{"compound": "Cu₂S₄SnTl₂", "space_group": "Ibam, No. 72", "system": "ε_biax = -1.2% in the (100) plane", "method": "PBEsol", "volume [Å³ per atom]": 22, "expt.": "unstrained Cu2S4SnTl2 (Ibam): volume 22.58 Å³/atom (175 K, diffraction)"}
{"compound": "Al₄C₂Sn", "space_group": "R3m, No. 160", "method": "PET-OMAD-S (machine-learned potential)", "remark": "doubtful: it includes the strain energy of another functional's geometry", "formation energy [eV per atom]": 0.1}
{"compound": "HfAuGa", "space_group": "P-6m2", "method": "AM05", "density of states within about 0.4 eV of the Fermi level [states/eV per atom]": 0.481}
{"compound": "2H delafossite AlCuO₂", "method": "PBE", "remark": "without LO-TO splitting", "highest zone-center phonon frequency [cm⁻¹]": 814, "expt.": "AlCuO2 (delafossite, R-3m): highest zone-centre phonon 767 cm⁻¹ (powder, Raman spectroscopy)"}
{"compound": "SnTe", "space_group": "R3̄m, No. 166", "system": "at the lattice parameters of PtTe", "method": "PBE+D3(BJ)", "mean distance to the nearest neighbour [Å]": 2.758, "mean distance from the Sn site to its 6 nearest neighbours [Å]": 2.775}
{"compound": "infinite-layer CaCoO₂", "space_group": "P4/mmm, No. 123", "method": "PBE+U", "density of states within about 0.2 eV of the Fermi level [states/eV per atom]": 0.320, "mean Fermi velocity [10⁵ m/s]": 3.998, "spin polarisation near the Fermi level [%]": -66.94, "largest spin moment on one atom [μB]": 2.269}
{"compound": "V2C", "space_group": "P-3m1", "method": "PBE", "density of states within about 0.2 eV of the Fermi level [states/eV per atom]": 0.523, "mean Fermi velocity [10⁵ m/s]": 1.957, "resistivity times mean free path, ρλ (mean over directions) [10⁻¹⁶ Ω m²]": 25.34, "resistivity times mean free path, ρλ (in the basal plane) [10⁻¹⁶ Ω m²]": 25.94}
{"compound": "TaVN2", "space_group": "P-6", "system": "+1.5% uniaxial strain along [0001]", "method": "PBE", "remark": "doubtful", "density of states within about 0.4 eV of the Fermi level [states/eV per atom]": 0.263}
{"compound": "PbGeO2", "space_group": "Cm", "method": "LDA", "remark": "doubtful: it includes the strain energy of another functional's geometry", "formation energy [eV per atom]": -1.2}
{"compound": "Al₂LaO₆Sc", "space_group": "Imm2, No. 44", "method": "LDA", "mean electron effective mass [electron masses]": 1.59}
{"compound": "ordered OsGe₀.₂₅Si₀.₇₅", "space_group": "R3, No. 146", "method": "PBEsol", "remark": "doubtful", "hole mass (harmonic mean over directions) [m_e]": 1.025}
{"compound": "GeSi₇TaW₃", "space_group": "Cm, No. 8", "method": "PBEsol", "density of states within about 0.4 eV of the Fermi level [states/eV per atom]": 0.214}